According to r2SCAN+rVV10, PbHgS₂ (space group P-6m2) has a V/N of 32.1 A^3/atom.

According to vdW-DF-cx, B-Ta₂O₅ (space group C2/c) (at 2 GPa) has an electron effective mass of 1.49 m₀.

At the DFT (PBE) level, HfTi₃O₈ (space group C2/m) shows a calculated minimum direct energy gap of 1.913 eV.

According to DFT (PBEsol), ZnSnN2 (space group P3m1) has a lowest zone-centre optic mode frequency (negative when imaginary) of 90.02 cm-1.

At the r2SCAN meta-GGA level, SbB₂P₃ (space group P3m1) shows a calculated VBM–CBM gap of 0.00 eV.

At the r2SCAN meta-GGA level, Tl₂Ba₂CuO₆ (space group I4/mmm) shows a V/N of 16.0 A^3/atom. Experimentally, Tl2Ba2CuO6 (Cmce) has a volume of 15.87 Å³/atom (diffraction).

According to PW91, simple cubic Sb (at 0.5 GPa) has a density of electronic states g(E) within roughly 0.2 eV on either side of the Fermi level of 0.499 states/eV per atom and a mean magnitude of the group velocity on the Fermi surface of 15.63 10⁵ m/s.

According to DFT (PBE), cubic perovskite TlMnF₃ (+2.25% uniaxial strain along [001]) has a magnetization M of 0.00 μ_B/atom.

According to DFT-LDA, a sheet of GaS (on the lattice of GaSe) has an E_vac − E_CBM of 4.60 eV.

At the rev-vdW-DF2 level, TiMoTe₄ (space group P-6m2) (+1.5% shear strain between [1-100] and [11-20]) shows a density of electronic states g(E) within roughly 0.2 eV on either side of the Fermi level of 0.341 states/eV per atom, an E_strained − E_unstrained of 0.539 meV/atom and a σ_shear of 0.442 GPa.

At the DFT-LDA level, GaAl₅Sb₆ (space group Pm) (+1.12% shear strain between [010] and [100]) shows a calculated VBM–CBM gap of 0.79 eV.

At the PET-MAD-S 1.6 (machine-learned potential) level, Cu₂PF (space group R-3m) (at 2 GPa) shows a V/N of 12.2 A^3/atom.

At the DFT (PBEsol) level, orthorhombic InS (started as P21/c) shows a ΔHf of -0.55 eV/atom. Experimentally, InS (Pnnm) has a formation enthalpy of -138.1 kJ/mol, or -0.7157 eV/atom (298.15 K).

According to HSE06@PBE, HfZr3S8 (space group Amm2) has a calculated VBM–CBM gap of 1.93 eV.

According to DFT (PBE), TlCl (space group Fm-3m) (+1.5% uniaxial strain along [001]) has a calculated VBM–CBM gap of 2.58 eV. When unstrained TlCl (CsCl structure, Pm-3m) is measured, the band gap is 3.25 eV (4.2 K, indirect, X6+ to R6-).

According to PET-MAD-S 1.6 (machine-learned potential), ThCr2Si2-type BaCu₂S₂ (+2% uniaxial strain along [100], other dimensions held) (remark: without LO-TO splitting) has an ω_max(Γ) of 287 cm-1.

According to DFT-LDA, ScAuH₂F₂ (space group R3m) (at 4.5 GPa) has a calculated VBM–CBM gap of 0.00 eV.

At the DFT (PBE) level, ScVGe4 (space group F222) (+0.5% biaxial strain in the (010) plane) shows a density of electronic states g(E) within roughly 0.2 eV on either side of the Fermi level of 0.458 states/eV per atom, an E_strained − E_unstrained of 0.637 meV/atom and an average in-plane normal stress (+ tensile, − compressive) of 1.427 GPa.

According to DFT-LDA, SrBaHf₂O₆ (space group P4/mmm) (-1.5% uniaxial strain along [110]) has a V/N of 13.6 A^3/atom.

At the rev-vdW-DF2 level, HfSnS₃Se (space group Cm) (-1% biaxial strain in the (001) plane) shows an E_strained − E_unstrained of 1.484 meV/atom and an average in-plane normal stress (+ tensile, − compressive) of -1.000 GPa.

According to rev-vdW-DF2, Zn₂AgAl (space group F-43m) (on the lattice of Li2AgAl) has a density of electronic states g(E) within roughly 0.2 eV on either side of the Fermi level of 0.372 states/eV per atom and a mean magnitude of the group velocity on the Fermi surface of 12.38 10⁵ m/s.

At the r2SCAN meta-GGA level, AlGa₅N₆ (space group P31m) shows a calculated minimum direct energy gap of 2.521 eV.

According to r2SCAN meta-GGA, α-Ge₃N₄ (remark: doubtful) has a hole eff. mass (directional harmonic avg.) of 1.371 m₀.

According to GLLB-SC, Sn2Ge2SeTe3 (space group Cm) (-1.5% uniaxial strain along [001]) has a hole eff. mass (directional harmonic avg.) of 0.252 m₀.